First-principles data

r2SCAN0 predicts that Li2In2GeSe6 (Cc, #9) has a theoretical lowest direct bandgap of 3.15 eV. As measured, it has a band gap of 2.3 eV (powder). DD-r2SCANH with spin-orbit coupling gives Ba2B6O9(OH)4 (P2_1, #4) (at the r2SCAN geometry) a theoretical lowest direct bandgap of 9.37 eV. SCAN gives NaBO2 (sodium metaborate) (R-3c, #167) a theoretical lowest direct bandgap of 4.91 eV. HSEsol predicts that tetragonal CsAuI3 perovskite (I4/mmm) has a theoretical lowest direct bandgap of 1.08 eV. In the lab, it shows a band gap of 1.31 eV (mixed-valence double perovskite, direct). DD-RSH-CAM with spin-orbit coupling gives rock-salt lutetium mononitride (at the r2SCAN geometry) a theoretical lowest direct bandgap of 1.38 eV. Experiment gives LuN (Fm-3m) a smallest direct gap of 1.6 eV (optical interband edge). DD-RSH-CAM with spin-orbit coupling gives K2Ce(PO4)2 (I41/amd) (on the r2SCAN structure) a theoretical lowest direct bandgap of 6.73 eV. When K2Ce(PO4)2 (P21/c) is measured, the band gap is 2.46 eV (optical absorption). HSE06 with spin-orbit coupling gives yellow indium monochloride (after r2SCAN+rVV10 structural relaxation) a theoretical lowest direct bandgap of 2.59 eV. HSE06+D3 predicts that Nb3Se5Cl7 (P21/m) has a theoretical lowest direct bandgap of 2.04 eV. Experimentally, it has a band gap of 1.49 eV (monoclinic, 300 K). GGA-PBEsol predicts that K2ReH9 (potassium nonahydridorhenate(VII)) (P-62m, #189) has a theoretical lowest direct bandgap of 5.18 eV. BLYP gives La10OSe14 (I4_1/acd, #142) a theoretical lowest direct bandgap of 1.66 eV. r2SCANh gives CsCu2I3 (Cmcm, #63) (after r2SCAN+rVV10 structural relaxation) a theoretical lowest direct bandgap of 3.15 eV. vdW-DF-cx gives SrMgSnSe4 (Fdd2, #43) a theoretical lowest direct bandgap of 1.79 eV. LC-ωPBE predicts that Ba4B11O20F (Cmc21) (on the r2SCAN structure) has a theoretical lowest direct bandgap of 12.31 eV. G0W0@HSE06 predicts that Pb2O3 (dilead trioxide) (P2_1/c, #14) (at the r2SCAN geometry) has a theoretical lowest direct bandgap of 2.64 eV. HSE gives Nd2Te3 (neodymium sesquitelluride) (Pnma, #62) (after r2SCAN+rVV10 structural relaxation) (remark: 4f levels left out) a theoretical lowest direct bandgap of 0.37 eV. Measurements on Nd2Te3 (Th3P4 type, I-43d) find a band gap of 0.6 eV. LC-ωPBE predicts that LuCd4O(BO3)3 (Cm, #8) (at the r2SCAN geometry) has a theoretical lowest direct bandgap of 9.45 eV. vdW-DF-cx gives ε-tellurium(IV) iodide a theoretical lowest direct bandgap of 1.42 eV. revTPSS gives NaYTe4O10 (P42/nbc) a theoretical lowest direct bandgap of 3.26 eV. HSE gives hafnium nickel stannide half-Heusler a theoretical lowest direct bandgap of 1.50 eV. B3LYP predicts that Pb3BiV3O12 (Cc, #9) has a theoretical lowest direct bandgap of 4.36 eV. CAM-B3LYP gives huebnerite manganese(II) tungstate (cell and ions relaxed in r2SCAN+U) a theoretical lowest direct bandgap of 6.48 eV. r2SCANh gives Rb3Ti3O(PO4)3(P2O7) (Pca21) (on the r2SCAN structure) a theoretical lowest direct bandgap of 4.02 eV. As measured, it has a band gap of 3.54 eV (orthorhombic, UV-Vis diffuse reflectance). HSE predicts that cubic perovskite KMnF3 (Pm-3m) has a theoretical lowest direct bandgap of 5.20 eV. HSE gives monoclinic MoO2 (P21/c) a theoretical lowest direct bandgap of 0.51 eV. DD-RSH-CAM with spin-orbit coupling predicts that pyrite-type zinc disulfide (at the r2SCAN geometry) has a theoretical lowest direct bandgap of 3.17 eV. G0W0@r2SCAN gives CaO (calcia) (at the r2SCAN geometry) a theoretical lowest direct bandgap of 7.08 eV. When CaO (Fm-3m) is measured, the smallest direct gap is 7.08 eV (assigned to Γ though others put the least direct gap at X, at an unstated temperature). HSE gives Ba2BiInS5 (Cmc2_1, #36) (after r2SCAN+rVV10 structural relaxation) a theoretical lowest direct bandgap of 2.76 eV. DD-RSH-CAM predicts that TlBiS2 (thallium bismuth disulfide) (R-3m, #166) (after r2SCAN+rVV10 structural relaxation) has a theoretical lowest direct bandgap of 0.68 eV. In the lab, it shows a band gap of 0.4 eV. rev-vdW-DF2 gives BaSn2S5 (Pccn, #56) a theoretical lowest direct bandgap of 1.48 eV. HISS predicts that Tl2CeP2S7 (P21/c) (on the r2SCAN+rVV10 structure) has a theoretical lowest direct bandgap of 3.56 eV. r2SCAN+rVV10 predicts that Tl2CdSnSe4 (I-42m) has a theoretical lowest direct bandgap of 0.92 eV. Experimentally, it has a band gap of 1.39 eV (optical). rVV10 gives CsYCdSe3 (Cmcm, #63) a theoretical lowest direct bandgap of 1.85 eV. Measurements on it find an optical gap of 2.54 eV (for light along the 11.1 Å axis, at an unstated temperature, by optical absorption, on a single crystal).